Simulation summary

With HSE06, we obtain for Ag2CoI4 (space group P-42m) (spins parallel) a magnetic moment of 0.4 μ_B/atom.
Calculations on tetragonal Mn4NiAl5 (space group No. 123) with WC yield a magnetic moment of 0.9 μ_B/atom. In experiments on Ni0.2Mn0.8Al (alloy, Pm-3m), the saturation moment per atom is 0.62 μB (4 K, vibrating sample magnetometry).
Calculations on orthorhombic TiMnFePt (space group No. 47) (+2.4% uniaxial strain along [001]) with PBEsol yield a magnetic moment of 1.1 μ_B/atom.
With HISS, we obtain for rhombohedral MnB2GeO6 (space group No. 148) (spins ferromagnetic) a magnetic moment of 0.5 μ_B/atom.
With LDA, we obtain for cubic MnCo2Ge (space group No. 225) a magnetic moment of 1.2 μ_B/atom. When it is measured, the saturation moment per atom is 1.23 μB (Heusler).
With PBEsol, we obtain for Y6FeAs2 (space group P-62m) a magnetic moment of 0.0 μ_B/atom.
With PBEsol, we obtain for orthorhombic Cu2Co3 (space group No. 69) (at 5 GPa) a magnetic moment of 1.0 μ_B/atom.
With PBEsol, we obtain for rhombohedral GaNi3 (space group No. 166) a magnetic moment of 0.1 μ_B/atom. When GaNi3 (Pm-3m) is measured, the saturation moment per atom is 0.122 μB (doped with 1 at.% Fe; printed per Fe atom, magnetization).
Calculations on rhombohedral NaGdSe2 (space group No. 166) with PBEsol yield a magnetic moment of 1.8 μ_B/atom.
With PBEsol, we obtain for trigonal RuAg4Cu5 (space group No. 156) (remark: doubtful) a magnetic moment of 0.0 μ_B/atom.
Calculations on VIrCoGa (space group F-43m) with HSE06 yield a magnetic moment of 0.5 μ_B/atom.
With HSE06, we obtain for rhombohedral NiZrO3 (space group No. 148) a magnetic moment of 0.0 μ_B/atom.